DFT results

[vdW-DF3-opt2] hcp Tm [P63/mmc]: atomic volume = 29.0 Å3/atom; vs measured: volume = 30.10 Å³/atom (diffraction)
[revTPSS] B2 YMg [Pm-3m]: atomic volume = 27.1 Å3/atom; vs measured: volume = 27.65 Å³/atom (diffraction)
[vdW-DF3-opt2] GdN [Fm-3m]: atomic volume = 15.2 Å3/atom; vs measured: volume = 15.62 Å³/atom (diffraction)
[HSEsol] YAu3 [Pmmn]: atomic volume = 19.1 Å3/atom
[revPBE] CsBiGeS4 [P21/c]: atomic volume = 34.1 Å3/atom; vs measured: volume = 28.72 Å³/atom (153 K, diffraction)
[LAK] NaIn(TeO3)2 [Pbca]: atomic volume = 15.6 Å3/atom; vs measured: volume = 14.96 Å³/atom (298 K, diffraction)
[PBE0] chalcocyanite (CuSO4): atomic volume = 11.6 Å3/atom; vs measured: volume = 11.30 Å³/atom (diffraction)
[PET-OMat (a learned potential that was trained on PBE), at its own relaxed structure and not DFT's] ScRh3 [Pm-3m]: atomic volume = 15.1 Å3/atom; vs measured: volume = 14.83 Å³/atom (diffraction)
[PBE+D3] 211 MAX phase V2AlC: atomic volume = 11.6 Å3/atom
[AM05] Hg3AsS4Cl [P63mc]: atomic volume = 26.1 Å3/atom
[DFT-PBEsol] MnGa4 [Im-3m]: atomic volume = 16.7 Å3/atom
[r2SCAN+D3] MgCu2 [Fd-3m]: atomic volume = 13.7 Å3/atom; vs measured: volume = 14.42 Å³/atom (diffraction)
[r2SCAN+rVV10] full-Heusler Fe2VSn: atomic volume = 13.6 Å3/atom; vs measured: volume = 13.23 Å³/atom (diffraction)
[AM05] GdRh2Si2 [I4/mmm]: atomic volume = 16.1 Å3/atom
[vdW-DF-cx] A-type La2O3: atomic volume = 16.0 Å3/atom; vs measured: La2O3 (Ia-3): volume = 18.62 Å³/atom (diffraction)
[rVV10] cubic Laves phase LaRh2: atomic volume = 19.6 Å3/atom; vs measured: volume = 18.63 Å³/atom (diffraction)
[DFT-HSE06] rutile ZnF2 [P4_2/mnm]: atomic volume = 11.8 Å3/atom; vs measured: volume = 11.56 Å³/atom (293 K, diffraction)
[HSEsol] Cr5Si3 [I4/mcm]: atomic volume = 13.0 Å3/atom; vs measured: volume = 12.18 Å³/atom (diffraction)
[DFT-r2SCAN] IrAs3 [Im-3]: atomic volume = 19.3 Å3/atom; vs measured: volume = 18.97 Å³/atom (diffraction)
[revPBE] rocksalt TiN: atomic volume = 9.7 Å3/atom; vs measured: volume = 9.49 Å³/atom (diffraction)
[B3LYP] tetragonal TlSe: atomic volume = 32.8 Å3/atom; vs measured: volume = 28.02 Å³/atom (diffraction)
[r2SCAN0] ScMn2 Laves phase: atomic volume = 20.2 Å3/atom
[DFT-PBEsol] tetragonal Nb5Ge3: atomic volume = 16.3 Å3/atom
[DFT-PBE] PbCu2O2 [C2/c]: atomic volume = 15.8 Å3/atom; vs measured: volume = 15.08 Å³/atom (diffraction)